* rhombohedral InGaAsSb (space group R3m), under uniaxial strain of +2% in the [0001] direction: PBE+D3(BJ) D(E) averaged from about 0.2 eV below to about 0.2 eV above EF 0.122 states/eV per atom
* Sn2GeC (space group P-4m2): vdW-DF2 B0 44 GPa
* monoclinic GaSn11 (space group Cm), -2.4% (001) biaxial strain: PBE+D3(BJ) D(E) averaged from about 0.4 eV below to about 0.4 eV above EF 0.457 states/eV per atom
* monoclinic CdMnTe2 (space group Cm): HSEsol (remark: doubtful: the step to a band edge, which was taken from another method's bands, may not hold here) theoretical energy band gap 2.1 eV [measured: CdMnTe2 (alloy, F-43m): band gap = 2.1 eV (293 K, optical absorption edge)]
* monoclinic NaOH (space group P21/m), under uniaxial strain of -2% in the [100] direction: GW (G0W0 from PBE) theoretical minimum direct band gap 5.689 eV
* Sc3GaAl2N6 (space group Amm2), -1.2% biaxial strain in the (100) plane: r2SCAN average electron effective mass 0.64 mₑ
* rhombohedral CoZrO3 (space group R3c): PBE enthalpy of formation -2.2 eV/atom
* ScCl3 (space group R-3): PBE+D3(BJ) (remark: doubtful) reciprocal of the direction-averaged inverse hole effective mass 1.704 mₑ
* orthorhombic YAl2N3 (space group Immm): PBEsol density 4.858 g/cm3, average nearest-neighbor distance 2.067 Å, cell length a 3.025 Å, b 4.570 Å, unit-cell parameter c 9.145 Å, average of the 6 shortest interatomic distances from the Al site 2.148 Å
* SbI3, 2D sheet: r2SCAN cell length a 7.555 Å, average nearest-neighbor distance 3.040 Å, out-of-plane distance between the outermost atoms 3.551 Å, minimum first-shell coordination distance d_min of Sb 3.040 Å, longest Sb–X distance (X = first-shell neighbor) 3.040 Å
* GeSe, 2D sheet, in-plane uniaxial ε = +2%, ⊥ shortest lattice translation, other dimensions kept constant: PBE conduction band minimum below the vacuum level 3.4 eV
* cubic LiGa3 (space group Pm-3m): PBEsol (remark: doubtful) mean Fermi speed 12.37 10⁵ m/s
* tetragonal TlGaSb2 (space group P-4m2): SevenNet-l3i5 (machine-learned potential) B0 36 GPa
* rhombohedral CoIr (space group R-3m), lattice fixed to that of CoFe: PBEsol average nearest-neighbor distance 2.472 Å, average of the 12 shortest interatomic distances from the Ir site 2.476 Å
* orthorhombic HfSiO4 (space group Cmmm): GW (G0W0 from LDA) theoretical minimum direct band gap 3.977 eV
* BaSrZr2O6 (space group Cmmm): SevenNet-0+D3(BJ) (machine-learned potential) total-energy difference E − E_Fm-3m -11.35 meV per atom